First-principles data

ordered ZnS0.25Se0.5Te0.25 (space group R3m) | optB88-vdW | density of states within about 0.2 eV of the Fermi level: 0.203 states/eV per atom
RbAuSeS2 (space group C2/c) | DFT-r2SCAN | computed band gap: 1.85 eV
AlGa2PAs2 (space group I-4m2) | SevenNet-l3i5 (machine-learned potential) | elastic constant C44: 43.66 GPa | Poisson's ratio (Hill average): 0.284 | Vickers hardness (empirical estimate): 5.085 GPa | longitudinal speed of sound in a polycrystal: 5.124 km/s | transverse speed of sound in a polycrystal: 2.814 km/s | elastic Debye temperature: 330.3 K
RbNaS (space group F-43m) | DFT-HSE06 | computed band gap: 2.98 eV
Ca2MnO3 (space group P-3m1) | DFT (LDA) | largest spin moment on one atom: 4.455 μB
ScTiAg4Al2 (space group P4/mmm) | DFT-HSE06 | formation energy: -0.20 eV per atom
Ba3Mg2Cu2P4 (space group P-3m1) | DFT-PBEsol | shear modulus (Hill average): 38.97 GPa | Young's modulus (Hill average): 96.24 GPa | elastic constant C11: 111.5 GPa | elastic constant C12: 33.58 GPa | elastic constant C13: 37.86 GPa | elastic constant C33: 103.0 GPa
NaOsO3 (space group R-3c) | PBEsol+SOC | largest spin moment on one atom: 0.514 μB | largest orbital moment on one atom, in size: 0.020 μB; vs expt.: NaOsO3 (perovskite, Pnma): ordered moment = 1 μB (for Os)
zinc-blende GaAs (space group F-43m) | DFT-HSE06 | lattice constant a: 5.683 Å | density: 5.235 g/cm³ | mean distance to the nearest neighbour: 2.461 Å | shortest distance from As to its first shell of neighbours: 2.461 Å | longest distance from As to its first shell of neighbours: 2.461 Å; vs expt.: a = 5.653 Å (zincblende, 300 K), density = 5.316 g/cm³ (zincblende, 300 K)
BiSbIn2O6 (space group Pmn21), +1% [001] uniaxial strain | DFT-HSE06 | computed band gap: 3.12 eV
V2Pd (space group P4/nmm), pressure: 2 GPa | DFT-HSE06 | lowest optical phonon at the zone centre (negative if imaginary): 76.46 cm⁻¹
SnSTe (space group P21/c) | rVV10 | highest zone-centre vibration of the computed cell: 316.5 cm⁻¹
TiReSeTe3 (space group P3m1) | r2SCAN+rVV10+SOC (remark: doubtful) | largest spin moment on one atom: 0.384 μB
Zn4As2IBr (space group I-4), -1.6% biaxial strain in the (100) plane | DFT-HSE06 | computed smallest direct gap: 2.209 eV
ordered Mg0.4Zn0.6Te (space group I-4m2), +0.75% [110] uniaxial strain | DFT-PBEsol | lowest optical phonon at the zone centre (negative if imaginary): 31.51 cm⁻¹ | mean electronic relative permittivity: 7.519 | long-wavelength refractive index (mean over directions): 2.742
TiIrGe (space group P-6m2), +0.75% [0001] uniaxial strain | DFT-HSE06 | volume: 14.9 Å³ per atom
cesium dichloroiodide (space group P63/mmc) | DFT-r2SCAN | formation energy: -1.33 eV per atom; vs expt.: CsICl2 (R-3m): formation enthalpy = -511 kJ/mol, or -1.324 eV/atom (powder, reaction calorimetry with aqueous silver nitrate)
RuCoNiAl3 (space group P4mm), (001) plane strained biaxially by +1% | DFT-HSE06 | density of states within about 0.2 eV of the Fermi level: 0.196 states/eV per atom | energy relative to the unstrained cell: 2.912 meV/atom | mean in-plane stress, positive in tension: 3.891 GPa
MgIrGa (space group I4mm) | vdW-DF3-opt2 | volume: 15.2 Å³ per atom
Li2ThBr6 (space group P-31m) | r2SCAN+D3(BJ) | lattice constant a: 6.930 Å | lattice constant c: 6.357 Å | density: 4.555 g/cm³ | mean distance to the nearest neighbour: 2.769 Å
TaMoCuPt (space group Pmmm) | PET-OMAD-S (machine-learned potential) (remark: without LO-TO splitting) | highest zone-center phonon: 220 cm⁻¹
SrScF5 (space group P-1) | rVV10 | computed smallest direct gap: 5.434 eV
YLuO3 (space group R32) | DFT-PBEsol | computed band gap: 4.22 eV
PdAuAg (space group I4mm) | DFT-r2SCAN | formation energy: -0.10 eV per atom
ordered Ga0.625Al0.375N (space group P3m1) | GW (G0W0 from r2SCAN) | computed band gap: 4.03 eV
NbIrCo (space group P63/mmc), pressure: 4 GPa | optB86b-vdW | computed band gap: 0.00 eV
MgCu2SiS4 (space group Pmn21), +0.5% biaxial strain in the (001) plane | r2SCAN0 | computed band gap: 4.05 eV; vs expt.: unstrained MgCu2SiS4 (orthorhombic, Pmn21): band gap = 3.2 eV
LaLuY2O6 (space group Pm), -1% [100] uniaxial strain | DFT-r2SCAN | volume: 14.0 Å³ per atom
In4GaAl3As8 (space group P-4m2) | DFT-PBEsol | transverse speed of sound in a polycrystal: 2.561 km/s | elastic Debye temperature: 289.3 K
ZrMoS4 (space group Pmmn) | GFN1-xTB (tight binding) (remark: doubtful: it relaxed to a cell whose proportions differ from the given one's by over 8%) | volume: 19.5 Å³ per atom
HgZnS2 (space group P3m1) | Stillinger-Weber (force field) | shear modulus (Hill average): 28.11 GPa | Young's modulus (Hill average): 76.12 GPa | elastic constant C11: 130.3 GPa | elastic constant C12: 67.39 GPa | elastic constant C13: 63.97 GPa | elastic constant C33: 130.2 GPa
Al3PAsSb (space group C2221) | mBJ | computed band gap: 1.89 eV